Computed values

crystal; case; method; calculated E_gap [eV]; measured
bromellite (beryllium oxide); +1.8% shear deformation between [11-20] and [1-100]; r²SCAN; 8.51; unstrained BeO (wurtzite, P63mc): band gap = 10.6 eV